Calculated properties

ZrTi2AgN in P4/mmm was studied in DFT-PBEsol, where its formation energy equals -0.87 eV per atom.
Within DFT-PBEsol, orthorhombic Al3PdRu2 in Cmmm is found to have a formation energy of -0.82 eV per atom.
rhombohedral thorium nitride fluoride (ThNF) in R-3m (+0.75% (0001) biaxial strain) was studied in DFT-HSE06, where its calculated bandgap equals 3.28 eV. Experimentally, unstrained ThNF (R-3m) has a band gap of 3.0 eV (approximate experimental value).
Within HSE12s, tetragonal Cu3MoTi4 in P4/mmm (in the unit cell of Ti4MoRu3) is found to have a N(E) within ~0.2 eV of EF of 0.552 states/eV per atom, a spin polarization ratio near the Fermi energy of -2.33 % and a largest on-site spin moment of 1.049 Bohr magnetons.
Li2Ag2TiS4 in I-42m was studied in PBEsol+DMFT, where its largest paramagnetic-state d-shell local moment at long times equals 0.036 Bohr magnetons and its largest unscreened (instantaneous) d-shell local moment equals 1.492 Bohr magnetons.
Within PET-OMat-S (machine-learned potential), orthorhombic AsB4P2Sb in Amm2 (P = 2.5 GPa) is found to have a cell volume per atom of 13.6 Å³/atom.
Within DFT-r2SCAN, rhombohedral SSn4Te3 in R-3m (+2% strain applied along the [11-20] axis) (remark: without LO-TO splitting) is found to have a top zone-centre optical mode of 180 cm-1.
Within HSE03, tetragonal Al4InSb5 in I-4m2 (biaxially strained by -2.4% in the (001) plane, cell otherwise fixed) is found to have a calculated minimum direct band gap of 1.494 eV.